{"formula": "lanthanum oxide La2O3", "sg": "Pbcn, orthorhombic", "xc": "PBE+D3(BJ)", "remark": "doubtful: it includes the strain energy of another functional's geometry", "ΔEf [eV per atom]": -3.4, "measured": "La2O3 (A-type hexagonal, P-3m1): formation enthalpy = -1793.7 kJ/mol, or -3.7181 eV/atom"}
{"formula": "BeCe2As2Te", "sg": "P-6m2", "xc": "RPBE+D3", "remark": "doubtful", "density of states within about 0.2 eV of the Fermi energy [states/eV per atom]": 2.007, "spin polarisation near the Fermi level [%]": 99.07}
{"formula": "L12 AuAg3", "xc": "PBEsol", "minimum optical phonon frequency ω_min at the Γ point (imaginary modes negative) [cm⁻¹]": 104.0}
{"formula": "Ti-Pt compound TiPt3", "sg": "Pm-3m, cubic", "case": "constrained to the TiCo3 lattice", "xc": "PBEsol", "⟨vF⟩ [10⁵ m/s]": 3.571, "direction-averaged Drude plasma frequency [eV]": 4.087, "direction-averaged ρλ [10⁻¹⁶ Ω m²]": 15.88}
{"formula": "ordered Ca0.5Sr0.5O2", "sg": "C2/m, monoclinic", "xc": "PBEsol", "atomic volume [A^3/atom]": 13}
{"formula": "Ti-Mo compound TiMo", "sg": "R-3m, rhombohedral", "xc": "LDA", "ΔEf [eV per atom]": 0.1}
{"formula": "Sc3InN4", "sg": "P21/m", "case": "+1.5% uniaxial strain along [100], other dimensions held", "xc": "PBE", "reciprocal of the direction-averaged inverse hole effective mass [m0]": 0.651, "E_strain [meV atom⁻¹]": 2.887, "uniaxial tensile stress (negative in compression) [GPa]": 5.243}
{"formula": "alpha-WSi2", "case": "-2.25% equibiaxial strain in (100)", "xc": "PBE", "density of states within about 0.2 eV of the Fermi energy [states/eV per atom]": 0.098, "E_strain [meV atom⁻¹]": 23.62, "average in-plane stress (tensile positive) [GPa]": -12.61}
{"formula": "tantalum niobium carbide TaNb2C3", "sg": "Immm, orthorhombic", "xc": "r2SCAN", "density of states within about 0.2 eV of the Fermi energy [states/eV per atom]": 0.321}
{"formula": "RhCo2Al3", "sg": "P-3m1", "xc": "WC", "density of states within about 0.2 eV of the Fermi energy [states/eV per atom]": 0.399}
{"formula": "cesium tantalum niobium oxide Cs3TaNb2O9", "sg": "Cm, monoclinic", "case": "constrained to the Rb3TaNb2O9 lattice", "xc": "PBEsol", "average nearest-neighbor distance [Å]": 2.087, "⟨d⟩ from the Cs site to its 12 NNs [Å]": 2.866}
{"formula": "cubic SrCl2", "xc": "r2SCAN+D3(BJ)-ATM", "ε(0)": 7, "measured": "static permittivity = 9.2 (at 3.75 MHz)"}
{"formula": "ordered Mg2Sn0.5Si0.5O4", "sg": "P2/m, monoclinic", "xc": "PBE", "distance from magnesium to the closest atom in its first coordination shell [Å]": 1.983, "maximum distance from Mg to its first-shell neighbors [Å]": 2.190}
{"formula": "Y-Hg compound YHg", "sg": "Pm-3m, cubic", "case": "-2% equibiaxial strain in (001)", "xc": "rSCAN", "density of states within about 0.2 eV of the Fermi energy [states/eV per atom]": 0.811, "⟨vF⟩ [10⁵ m/s]": 4.447, "E_strain [meV atom⁻¹]": 5.579, "average in-plane stress (tensile positive) [GPa]": -1.557}
{"formula": "Al4N3P", "sg": "Pm, monoclinic", "case": "+1.5% equibiaxial strain in (001)", "xc": "PET-MAD-S 1.6 (machine-learned potential)", "atomic volume [A^3/atom]": 13}
{"formula": "hexagonal Ni2Si", "xc": "revTPSS", "atomic volume [A^3/atom]": 11, "measured": "volume = 10.22 Å³/atom (diffraction)"}
{"formula": "MoVS2Se2", "sg": "P-6m2, hexagonal", "case": "+1.5% equibiaxial strain in (0001)", "xc": "PBE+D3(BJ)", "ε⊥ (normal to the (0001) plane) [%]": -0.587}
{"formula": "iron cobalt silver silicide Fe2Co4AgSi", "sg": "R-3m, rhombohedral", "xc": "PET-OMat-S (machine-learned potential)", "G_VRH [GPa]": 76.81, "polycrystalline Young's modulus (Hill) [GPa]": 202.2, "elastic constant C11 [GPa]": 319.4, "elastic constant C12 [GPa]": 132.7, "elastic constant C13 [GPa]": 105.9, "elastic constant C33 [GPa]": 320.9}
{"formula": "RuCoNiSi6", "sg": "Imm2", "xc": "PBE", "remark": "doubtful: it includes the strain energy of another functional's geometry", "ΔEf [eV per atom]": -0.4}
{"formula": "CoTi2", "sg": "Fm-3m", "xc": "PBE", "minimum optical phonon frequency ω_min at the Γ point (imaginary modes negative) [cm⁻¹]": 235.2}
{"formula": "Al4TeSeP2", "sg": "Fmm2", "xc": "SCAN", "remark": "doubtful: it includes the strain energy of another functional's geometry", "ΔEf [eV per atom]": -0.1}
{"formula": "zinc-blende ZnS", "sg": "F-43m", "case": "+2.4% biaxial strain in the (001) plane", "xc": "LDA", "conduction-band effective mass [m0]": 0.16, "measured": "unstrained ZnS (zincblende, F-43m): electron mass = 0.34 m_e (average mass at zone centre)"}
{"formula": "scandium copper aluminum oxide ScCu2AlO4", "sg": "P-3m1, trigonal", "xc": "PBEsol", "conduction-band effective mass [m0]": 0.62}
{"formula": "GeSi2O6", "sg": "C222", "case": "+2.4% biaxial strain in the (100) plane", "xc": "PBEsol", "maximum distance from Ge to its first-shell neighbors [Å]": 1.741, "ε⊥ (normal to the (100) plane) [%]": -2.341}